* skutterudite cobalt triantimonide: PBE+D3 longitudinal speed of sound 4.79 km/s, transverse speed of sound 2.84 km/s, Debye temperature 329 K; vs measured: longitudinal speed of sound = 4623 m/s, or 4.623 km/s (skutterudite, 298 K), transverse speed of sound = 2.64 km/s (skutterudite, 298 K, 99.5% dense), Debye temperature = 307 K (skutterudite)
* marcasite-type FeSe2 (Pnnm): vdW-DF2 longitudinal speed of sound 5.32 km/s, transverse speed of sound 3.30 km/s, Debye temperature 407 K; vs measured: Debye temperature = 366 K (calorimetric, low-temperature limit)
* La₃Se₄ (I4̄3d): SCAN longitudinal speed of sound 3.90 km/s, transverse speed of sound 1.85 km/s, Debye temperature 207 K; vs measured: Debye temperature = 201 K (calorimetric, low-temperature heat capacity)
* epsilon-FeSi (P213): vdW-DF2 longitudinal speed of sound 7.32 km/s, transverse speed of sound 4.36 km/s, Debye temperature 632 K; vs measured: Debye temperature = 680 K (single crystal, from elastic constants, from measured low-temperature elastic constants)
* Al₂₀Ti₂La (Fd3̄m): DFT-PBEsol longitudinal speed of sound 7.32 km/s, transverse speed of sound 4.44 km/s, Debye temperature 567 K
* orthorhombic iodine: MS2 longitudinal speed of sound 1.74 km/s, transverse speed of sound 1.06 km/s, Debye temperature 80.1 K; vs measured: Debye temperature = 105 K (from measurements near half the Debye temperature)
* marcasite chromium diantimonide: BLYP longitudinal speed of sound 4.06 km/s, transverse speed of sound 2.46 km/s, Debye temperature 274 K; vs measured: Debye temperature = 291.1 K (single crystal, calorimetric, T^3 fit of low-temperature heat capacity)
* scheelite calcium tungstate: optB86b-vdW longitudinal speed of sound 4.60 km/s, transverse speed of sound 2.42 km/s, Debye temperature 339 K; vs measured: longitudinal speed of sound = 4.616 km/s (tetragonal, 293 K, Hill average of measured adiabatic single-crystal elastic constants), transverse speed of sound = 2.472 km/s (tetragonal, 293 K, Hill average of single-crystal elastic constants), Debye temperature = 348.1 K (tetragonal, 295 K, from elastic constants, Hill average of single-crystal elastic constants)
* Mg2Si (Fm-3m): AM05 longitudinal speed of sound 7.64 km/s, transverse speed of sound 4.82 km/s, Debye temperature 571 K; vs measured: Debye temperature = 450 K
* YAG (YAG) (Ia3̄d): DFT-r2SCAN longitudinal speed of sound 8.62 km/s, transverse speed of sound 4.99 km/s, Debye temperature 745 K; vs measured: longitudinal speed of sound = 8.6 km/s (garnet, single crystal), transverse speed of sound = 4.95 km/s (Voigt-Reuss-Hill average of measured elastic constants), Debye temperature = 750 K (single crystal)
* NiLuSi₃ (Cmmm): vdW-DF3-opt2 longitudinal speed of sound 5.91 km/s, transverse speed of sound 3.52 km/s, Debye temperature 461 K
* Sn₂LiAs₂ (R3̄m): revPBE+D3 longitudinal speed of sound 3.80 km/s, transverse speed of sound 2.21 km/s, Debye temperature 260 K
* platinum diarsenide (Pa3̄): BEEF-vdW longitudinal speed of sound 4.70 km/s, transverse speed of sound 2.76 km/s, Debye temperature 339 K; vs measured: Debye temperature = 325 K (approximate)
* AuSrSi₃ (I4mm): revTPSS longitudinal speed of sound 4.86 km/s, transverse speed of sound 2.67 km/s, Debye temperature 331 K; vs measured: Debye temperature = 410 K (polycrystal, calorimetric, low-temperature specific heat)
* zinc-blende HgSe (F-43m): LAK longitudinal speed of sound 2.88 km/s, transverse speed of sound 1.35 km/s, Debye temperature 141 K; vs measured: Debye temperature = 151 K (from elastic constants, 10 MHz pulse-echo elastic constants)
* half-Heusler titanium nickel tin (F4̄3m): revPBE+D3 longitudinal speed of sound 5.70 km/s, transverse speed of sound 3.21 km/s, Debye temperature 415 K; vs measured: Debye temperature = 417 K (calorimetric, low-temperature specific heat)
* rock-salt RbBr (Fm-3m): optB88-vdW longitudinal speed of sound 2.72 km/s, transverse speed of sound 1.46 km/s, Debye temperature 131 K; vs measured: longitudinal speed of sound = 2.591 km/s (isotropic speed), transverse speed of sound = 1.387 km/s (rock salt, single crystal, 295 K, Hill average of single-crystal constants, ultrasonic pulse), Debye temperature = 136 K (NaCl structure, 298 K, from elastic constants)
* Fe₁₄Y₂B (P4₂/mnm): BLYP longitudinal speed of sound 5.54 km/s, transverse speed of sound 2.91 km/s, Debye temperature 403 K; vs measured: Debye temperature = 429 K (298 K)
* RhGd (Pm3̄m): revPBE+D3 longitudinal speed of sound 3.75 km/s, transverse speed of sound 1.64 km/s, Debye temperature 204 K; vs measured: Debye temperature = 198 K (CsCl type, polycrystal, calorimetric, heat pulse calorimetry)
* Zn₂EuP₂ (P3̄m1): r2SCAN+D3 longitudinal speed of sound 4.85 km/s, transverse speed of sound 2.85 km/s, Debye temperature 349 K
* In₃La (Pm3̄m): r2SCAN+D3 longitudinal speed of sound 3.64 km/s, transverse speed of sound 2.05 km/s, Debye temperature 227 K; vs measured: Debye temperature = 168.5 K (calorimetric, from lattice specific heat above 20 K)
* fcc palladium: AM05 longitudinal speed of sound 4.75 km/s, transverse speed of sound 2.09 km/s, Debye temperature 286 K; vs measured: longitudinal speed of sound = 4.68 km/s, transverse speed of sound = 1900 m/s (fcc), Debye temperature = 275 K (fcc, calorimetric, approximate)
* sodium bromate (P2₁3): rev-vdW-DF2 longitudinal speed of sound 4.12 km/s, transverse speed of sound 2.38 km/s, Debye temperature 318 K; vs measured: longitudinal speed of sound = 4 km/s (298 K), transverse speed of sound = 2.236 km/s (cubic, single crystal, 300 K, Hill average of single-crystal constants, adiabatic, ultrasonic pulse), Debye temperature = 247 K
* rhombohedral Sb (R-3m): optB86b-vdW longitudinal speed of sound 3.42 km/s, transverse speed of sound 2.05 km/s, Debye temperature 204 K; vs measured: longitudinal speed of sound = 3.4 km/s, transverse speed of sound = 1800 m/s (295 K), Debye temperature = 211 K (low-temperature value)
* zincblende aluminum arsenide (F4̄3m): revPBE longitudinal speed of sound 5.76 km/s, transverse speed of sound 3.35 km/s, Debye temperature 381 K; vs measured: longitudinal speed of sound = 5.7 km/s (approximate, derived from GaAs/AlAs superlattice line frequencies with elastic model, along growth axis, Raman folded acoustic phonons), Debye temperature = 417 K (sphalerite)
* fct iron platinum: revPBE longitudinal speed of sound 4.58 km/s, transverse speed of sound 2.44 km/s, Debye temperature 332 K; vs measured: FePt (L1_0, P4/mmm): Debye temperature = 340 K (correlated Debye model)
* cubic cobalt diselenide (Pa3̄): LAK longitudinal speed of sound 4.41 km/s, transverse speed of sound 2.62 km/s, Debye temperature 315 K; vs measured: Debye temperature = 345 K (calorimetric, low-temperature specific heat)
* yttrium hexaboride (Pm3̄m): vdW-DF3-opt2 longitudinal speed of sound 8.63 km/s, transverse speed of sound 4.57 km/s, Debye temperature 639 K; vs measured: Debye temperature = 922 K
* neodymium gallate (Pnma): vdW-DF2 longitudinal speed of sound 5.82 km/s, transverse speed of sound 3.14 km/s, Debye temperature 445 K; vs measured: Debye temperature = 514.2 K (77 K, from elastic constants, ultrasonic elastic constants)
* NaCl-type lanthanum nitride: DFT-r2SCAN longitudinal speed of sound 5.78 km/s, transverse speed of sound 3.25 km/s, Debye temperature 406 K; vs measured: Debye temperature = 300 K (calorimetric)
* matlockite-type barium fluorochloride (P4/nmm): r2SCAN+rVV10 longitudinal speed of sound 4.14 km/s, transverse speed of sound 2.18 km/s, Debye temperature 255 K
* Pb (Fm-3m): vdW-DF3-opt2 longitudinal speed of sound 2.32 km/s, transverse speed of sound 1.04 km/s, Debye temperature 109 K; vs measured: longitudinal speed of sound = 1960 m/s (298 K, rolled), transverse speed of sound = 0.7 km/s (isotropic), Debye temperature = 88 K (approximate value)